At the PET-OMAD-S (machine-learned potential) level, In3GaAl2As6 (indium gallium aluminum arsenide) in P3m1 shows a modulus of rigidity (Hill average) of 28.83 GPa, a Hill-averaged Young's modulus of 74.41 GPa, an elastic stiffness constant C11 of 103.1 GPa, an elastic stiffness constant C12 of 40.04 GPa, an elastic stiffness constant C13 of 33.18 GPa and an elastic stiffness constant C33 of 113.4 GPa.
According to DFT-PBEsol, CoPtCu2 in Pmmm has a density of 12.94 g/cc, an average nearest-neighbor distance ⟨dNN⟩ of 2.512 angstrom, a cell length a of 2.643 angstrom, a length of lattice vector b of 3.559 angstrom, a unit-cell parameter c of 5.198 angstrom and a mean Pt-site bond distance (CN = 12) of 2.611 angstrom.
At the DFT-PBE level, NbWMo2Si8 in I-4m2 shows a density of electronic states g(E) within roughly 0.4 eV on either side of the Fermi level of 0.246 states/eV per atom.
According to DFT-PBEsol, BaZrS3 in P63/mmc has a theoretical VBM–CBM gap of 0.00 eV. In the lab, BaZrS3 (Pnma) shows a band gap of 1.92 eV (single crystal, 295 K, band-to-band photoluminescence).
At the DFT-PBE level, Ti3Pt3Ge2Si in I-4m2 (+4.5% equibiaxial strain in (001), other strain components zero) shows an orientationally averaged effective hole mass (harmonic average) of 0.645 mₑ, a strain energy Es of 66.03 meV/atom and an average in-plane stress (tensile positive) of 12.18 GPa.
According to GW (G0W0 from PBE), HfTiO4 (hafnium titanium oxide) in P-4m2 has a theoretical VBM–CBM gap of 3.90 eV. Experiment gives HfTiO4 (orthorhombic, Pbcn) an optical gap of 3.42 eV (film, annealed, indirect allowed transition, XPS Hf:Ti 0.38:0.62, optical absorption).
According to DFT-PBEsol, a nanosheet of Zr2P2ClBr (remark: without LO-TO splitting) has an ω_max(Γ) of 395 cm^-1.
At the rev-vdW-DF2 level, Sn2SeCTe5 in P3m1 shows a volume per atom of 27.8 Å³ per atom.
According to MACE-MPA-0 (machine-learned potential), NbSi4C3Ge2 in P3m1 has a formation enthalpy of 0.03 eV atom⁻¹.
At the r2SCAN+D3(BJ)-ATM level, Ga2AsSb in P3m1 shows a theoretical VBM–CBM gap of 0.00 eV. When GaAs0.5Sb0.5 (alloy, F-43m) is measured, the band gap is 0.81 eV.
According to SevenNet-0 (machine-learned potential), HfZr2NbO8 in P-4m2 has a formation enthalpy of -3.12 eV atom⁻¹.
According to DFT-PBEsol, Cu2Sc2S3Se in C2 has a volume per atom of 20.9 Å³ per atom.
According to MACE-MPA-0 (machine-learned potential), Pd2Si (palladium silicide) in P6_3/mmc (3 GPa) has a volume per atom of 14.2 Å³ per atom. Experiment gives Pd2Si (P-62m) at ambient pressure a volume of 13.94 Å³/atom (diffraction).
According to DFT-PBEsol, MnS2 in Pa-3 (on the lattice of MnSe2) (remark: doubtful) has a density of electronic states g(E) within roughly 0.4 eV on either side of the Fermi level of 0.855 states/eV per atom.
According to DFT-r2SCAN, Ba2LaCu3O7 (barium lanthanum copper oxide) in Pmmm (10 GPa) has a cell length a of 3.808 angstrom, a length of lattice vector b of 3.855 angstrom, a unit-cell parameter c of 11.39 angstrom, a density of 7.109 g/cc, an average nearest-neighbor distance ⟨dNN⟩ of 2.066 angstrom and a shortest bond length from O to its first coordination sphere of 1.829 angstrom. As measured, Ba2LaCu3O7 (La-123 structure, Pmmm) has a = 3.923, c = 11.782 Å (X-ray diffraction, on the paper's own axes).
According to DFT (LDA), InGaP2 (indium gallium phosphide) in P3m1 ((0001)-plane biaxial strain: +2.4%) has a theoretical smallest valence-to-conduction band gap at the same k-point of 0.343 eV. Experiment gives unstrained Ga0.5In0.5P (alloy, F-43m) a band gap of 1.9 eV (298 K, direct, random alloy (disordered Ga/In)).
At the PBEsol+D3(BJ) level, InAlP2 (indium aluminum phosphide) in P-4m2 shows a formation enthalpy of -0.33 eV atom⁻¹.
According to DFT (LDA), Mg6CdZnO8 in Cmmm (remark: without LO-TO splitting) has an ω_max(Γ) of 626 cm^-1.
According to DFT-HSE06, a sheet of TiSTe (on the lattice of HfSTe) (remark: doubtful: the step to a band edge, which was taken from another method's bands, may not hold here) has an EA of 5.01 eV.
At the RPBE level, the Rb-Au compound Rb5Au3 in P3m1 shows a formation enthalpy of -0.10 eV atom⁻¹.
At the DFT-PBEsol level, Zr5C2N3 in R-3m (+3% equibiaxial strain in (0001), other strain components zero) shows a theoretical VBM–CBM gap of 0.00 eV.
At the PW91 level, LuFe2O4 (lutetium iron oxide) in C2/m shows a maximum local spin moment of 3.633 μB.
At the DFT-PBEsol level, MoCr3Si4 (molybdenum chromium silicide) in R3 shows a volume per atom of 12.4 Å³ per atom.
At the DFT-PBE level, Fe13Si3 (iron silicide) in Pm-3m shows a net spin moment of 1.42 μB per atom.
According to DFT-PBEsol, Ga2PSb in P-4m2 (+3% biaxial strain in the (001) plane) has a cell length a of 4.201 angstrom, a unit-cell parameter c of 5.637 angstrom, a density of 4.878 g/cc, an average nearest-neighbor distance ⟨dNN⟩ of 2.491 angstrom, a shortest bond length from Ga to its first coordination sphere of 2.450 angstrom and a maximum distance from Ga to its first-shell neighbors of 2.615 angstrom.
According to PET-MAD-S 1.6 (machine-learned potential), the Ta-W compound TaW6 in I4/mmm ((001)-plane biaxial strain: -0.75%) has a volume per atom of 16.0 Å³ per atom.
At the PET-OMAD-S (machine-learned potential) level, Ga2InSbAs2 in P3m1 shows a formation enthalpy of -0.15 eV atom⁻¹.
According to PBE+U, a nanosheet of HfTiAs2Br2 (in-plane strain: +4%, biaxial) (remark: doubtful) has an EA of 3.83 eV.
According to DFT (LDA), SbTe4 in P4/mcc has a volume per atom of 30.9 Å³ per atom.
At the GFN1-xTB (tight binding) level, InGa5N6 (indium gallium nitride) in Cm ((001)-plane biaxial strain: -0.5%) shows a volume per atom of 13.5 Å³ per atom.
According to SevenNet-0 (machine-learned potential), NaBiTi2O6 (sodium bismuth titanium oxide) in I-42m (remark: without LO-TO splitting) has an ω_max(Γ) of 770 cm^-1.
At the DFT-PBE level, Mg2SnSiAs4 in I-4 ((110)-plane biaxial strain: -2%) (remark: doubtful: it includes the strain energy of another functional's geometry) shows a strain energy Es of 16.29 meV/atom.